First-principles data

hybrid DFT (HSE06) predicts that lithium perchlorate (I41/amd) has a calculated minimum vertical gap between the valence and conduction bands of 7.71 eV.
HSEsol gives the potassium cadmium phosphide KCdP (P-6m2) a calculated minimum vertical gap between the valence and conduction bands of 0.98 eV, a density ρ of 3.66 g/cm³ and a decomposition energy (negative if stable) of 33 meV atom⁻¹.
hybrid DFT (HSE06) predicts that the potassium lanthanum titanium oxide KLaTi2O6 (I-42m) has a calculated minimum vertical gap between the valence and conduction bands of 3.43 eV.
hybrid DFT (HSE06) predicts that K3N2F9 (R32) has a calculated minimum vertical gap between the valence and conduction bands of 6.39 eV.
hybrid DFT (HSE06) predicts that the potassium sodium copper oxide KNaCu2O4 (Pmmn) has a calculated minimum vertical gap between the valence and conduction bands of 3.12 eV.
hybrid DFT (HSE06) predicts that Cu3NbSe3S (R3m) has a calculated minimum vertical gap between the valence and conduction bands of 2.80 eV.
rev-vdW-DF2 predicts that CsAs4O6F (Amm2) has a calculated minimum vertical gap between the valence and conduction bands of 3.29 eV.
r2SCAN+rVV10 predicts that the lanthanum actinium chloride LaAcCl6 (Pmma) has a calculated minimum vertical gap between the valence and conduction bands of 4.08 eV.
Experiment gives RhTeCl (Cm) a band gap of 0.7 eV (295 K, transmission EELS onset). r2SCAN+rVV10 predicts that RhTeCl (P21/m) has a calculated minimum vertical gap between the valence and conduction bands of 1.01 eV.
hybrid DFT (HSE06) predicts that the potassium copper silver phosphide K3Cu2AgP2 (C2/m) has a calculated minimum vertical gap between the valence and conduction bands of 2.05 eV.
hybrid DFT (HSE06) gives Pb2MgF6 (Aea2) a calculated minimum vertical gap between the valence and conduction bands of 6.23 eV, a density ρ of 7.09 g/cm³ and a decomposition energy (negative if stable) of 15 meV atom⁻¹.
HSEsol predicts that the lithium mercury bromide Li2HgBr4 (I-4) has a calculated minimum vertical gap between the valence and conduction bands of 3.66 eV, a density ρ of 4.46 g/cm³ and a decomposition energy (negative if stable) of 18 meV atom⁻¹.
DFT (r2SCAN) gives the cesium molybdenum fluoride CsMoF4 (P4/mmm) a calculated minimum vertical gap between the valence and conduction bands of 2.49 eV.
r2SCAN+rVV10 gives MnAsO4·H2O (C2/c) a calculated minimum vertical gap between the valence and conduction bands of 1.82 eV.
hybrid DFT (HSE06) gives Rb2UO4 (I4/mmm) a calculated minimum vertical gap between the valence and conduction bands of 3.96 eV.
When HfO2 (phase not stated) is measured, the smallest direct gap is 5.9 eV. hybrid DFT (HSE06) gives HfO2 (P63/mmc) a calculated minimum vertical gap between the valence and conduction bands of 6.61 eV.
hybrid DFT (HSE06) gives the bismuth indium gallium oxide Bi2InGaO6 (Cm) a calculated minimum vertical gap between the valence and conduction bands of 3.82 eV.
hybrid DFT (HSE06) gives LiBe(SO4)F (Cc) a calculated minimum vertical gap between the valence and conduction bands of 8.45 eV.
r2SCAN+U gives the zinc iron oxide ZnFeO2 (Fdd2) a calculated minimum vertical gap between the valence and conduction bands of 0.59 eV.
r2SCAN+rVV10 gives the rubidium lithium vanadium bromide Rb2LiVBr6 (C2/m) a calculated minimum vertical gap between the valence and conduction bands of 0.94 eV.
Experimentally, BiTeBr (P3m1) has a smallest direct gap of 0.5 eV (295 K, absorption edge), a band gap of 0.47 eV (295 K, indirect, absorption edge) and a density of 6.65 g/cm³. HSE06+D3 predicts that bismuth telluride bromide (P3m1) has a calculated minimum vertical gap between the valence and conduction bands of 1.59 eV, a calculated band gap in the presence of spin-orbit coupling of 0.49 eV, a density ρ of 7.00 g/cm³ and a decomposition energy (negative if stable) of -22 meV atom⁻¹.
DFT (r2SCAN) predicts that Ba2CuWO6 (I4/mmm) has a calculated minimum vertical gap between the valence and conduction bands of 1.43 eV.
r2SCAN+U predicts that the manganese fluoride Mn2F5 (Pc) has a calculated minimum vertical gap between the valence and conduction bands of 1.15 eV.
hybrid DFT (HSE06) gives the sodium terbium oxide NaTbO2 (I41/amd) (remark: 4f levels left out) a calculated minimum vertical gap between the valence and conduction bands of 5.77 eV.
In experiments on LaMnPO (P4/nmm), the band gap is 1.0 eV (295 K, infrared transmission). DFT (r2SCAN) predicts that LaMnPO (P4/nmm) has a calculated minimum vertical gap between the valence and conduction bands of 1.22 eV.
hybrid DFT (HSE06) predicts that the sodium magnesium nitride NaMgN (P63/mmc) has a calculated minimum vertical gap between the valence and conduction bands of 1.12 eV.
DFT (r2SCAN) predicts that GdB5O9 (P1) has a calculated minimum vertical gap between the valence and conduction bands of 4.04 eV.
r2SCAN+U+rVV10 gives the lithium rhodium oxide LiRhO2 (Cmc21) (nonmagnetic calculation) a calculated minimum vertical gap between the valence and conduction bands of 1.86 eV.
r2SCAN+U gives the lithium cobalt iron oxide LiCoFe4O8 (R3m) a calculated minimum vertical gap between the valence and conduction bands of 0.73 eV.
hybrid DFT (HSE06) gives Al2SbAsO6 (R3) a calculated minimum vertical gap between the valence and conduction bands of 5.11 eV.
hybrid DFT (HSE06) gives the copper gallium bromide CuGaBr4 (I-4) a calculated minimum vertical gap between the valence and conduction bands of 3.43 eV.
hybrid DFT (HSE06) predicts that cubic ruthenium ditelluride has a calculated minimum vertical gap between the valence and conduction bands of 0.99 eV.